Simulation summary

crystal  symmetry  case  experiment  theory  remark  result
2H-SiC  P6_3mc, no. 186  -0.5% strain applied along the [0001] axis  unstrained SiC (2H wurtzite, P63mc): density = 3.2 g/cm³ (single crystal, X-ray density, X-ray diffraction); unstrained SiC (2H, P63mc): a = 3.081, c = 5.037 Å (300 K)  r2SCAN  -  lattice parameter a 3.076 Å; lattice parameter c 5.022 Å; crystal density 3.237 g/cc; average nearest-neighbor distance 1.881 Å; d_min(Si–first shell) 1.881 Å; longest Si–neighbour distance in the first coordination sphere 1.890 Å
LiCuIn2Se4  I-4  -1.2% biaxial strain in the (001) plane  -  PBE  -  lowest optical phonon frequency at Γ (imaginary shown as negative) 57.65 cm^-1
TaTi2PdSi4  Pmmm  -  -  TPSS  -  calculated electronic band gap 0.0 eV
trigonal ZnGeN2  P3m1, no. 156  -  ZnGeN2 (Pna21): band gap = 3.2 eV  B3LYP  -  calculated electronic band gap 0.7 eV
In2AlAsSb2  Imm2  -1.5% biaxial strain in the (001) plane  -  PBE  -  calculated electronic band gap 0.0 eV
monoclinic HfPtNi2Si4  Pm, no. 6  -  -  revTPSS  doubtful: it includes the strain energy of another functional's geometry  formation enthalpy -0.6 eV per atom
orthorhombic Ta2NbSi6  C222, no. 21  shear strain of +4.5% between the [100] and [001] directions  -  PBE  -  average nearest-neighbor distance 2.574 Å; d_min(Nb–first shell) 2.589 Å; longest Nb–neighbour distance in the first coordination sphere 2.848 Å
cubic Mo3Ir  Pm-3n, no. 223  biaxial ε∥ = +1.5%, (110) plane  -  PBEsol  -  N(E) within ~0.2 eV of EF 1.213 states/eV per atom; total energy per atom referenced to zero strain 9.497 meV atom⁻¹; average in-plane stress (σxx + σyy)/2 (tensile > 0) 6.640 GPa
monoclinic GaAl2BN4  Pm, no. 6  -  -  PET-OMat-S (machine-learned potential)  -  volume per atom 10 Å³/atom
InVP2Cl2  Pm  -  -  r2SCAN  -  magnetization M 0.3 Bohr magnetons per atom
cubic LiAlPtSn  F-43m, no. 216  -  -  PBEsol  without LO-TO splitting  ω_max(Γ) 334 cm^-1
ScBi2FeO6  R3  +0.75% uniaxial strain along [0001]  -  PBEsol  not the ground state  lattice parameter a 5.634 Å; lattice parameter c 14.18 Å; crystal density 7.860 g/cc; average nearest-neighbor distance 2.054 Å; d_min(Fe–first shell) 1.951 Å; longest Fe–neighbour distance in the first coordination sphere 2.150 Å
YScGaN3  Cm  -  -  PET-OMAD-S (machine-learned potential)  -  volume per atom 12 Å³/atom
8H-ZnS  P6_3mc, no. 186  biaxial ε∥ = +1.6%, (0001) plane  -  PET-OMAD-S (machine-learned potential)  -  total energy per atom referenced to zero strain 4.656 meV atom⁻¹; average in-plane stress (σxx + σyy)/2 (tensile > 0) 2.383 GPa
trigonal Pb2STe  P3m1, no. 156  -  -  PET-MAD-S 1.6 (machine-learned potential)  -  formation enthalpy -0.5 eV per atom
rhombohedral Si5Ge3Sn2  R3m, no. 160  -  -  r2SCAN  -  lattice parameter a 4.057 Å; lattice parameter c 49.76 Å; crystal density 4.184 g/cc; average nearest-neighbor distance 2.436 Å; d_min(Si–first shell) 2.356 Å; longest Si–neighbour distance in the first coordination sphere 2.587 Å
tetragonal Mn3NiF8  P-42m, no. 111  -  -  PET-OMat-S (machine-learned potential)  doubtful  volume per atom 12 Å³/atom
rhombohedral Cs4CdNi3F12  R-3m, no. 166  biaxial ε∥ = +3.6%, (0001) plane  unstrained Cs4CdNi3F12 (R-3m): volume = 16.70 Å³/atom (diffraction)  r2SCAN  -  volume per atom 17 Å³/atom
tetragonal Mg2CdZnO4  P4/mmm, no. 123  +3% (001) biaxial strain, out-of-plane dimension fixed  -  PBEsol  -  average nearest-neighbor distance 2.201 Å; d_min(Mg–first shell) 2.201 Å; longest Mg–neighbour distance in the first coordination sphere 2.266 Å
Sr2ZrNbO6  Pmm2  at 6 GPa  -  PBEsol  -  N(E) within ~0.2 eV of EF 0.204 states/eV per atom
monoclinic BiVS4  P2/m, no. 10  -0.75% strain applied along the [010] axis  -  LDA  -  calculated electronic band gap 0.0 eV
Hg2STe  P3m1  -  -  PBEsol  -  compression modulus 48 GPa
chalcopyrite CuGaTe2  -  -  -  PET-OMat-S (machine-learned potential)  -  volume per atom 28 Å³/atom
hexagonal MgY2S4  P-6m2, no. 187  -  -  PET-OMat-S (machine-learned potential)  without LO-TO splitting  ω_max(Γ) 426 cm^-1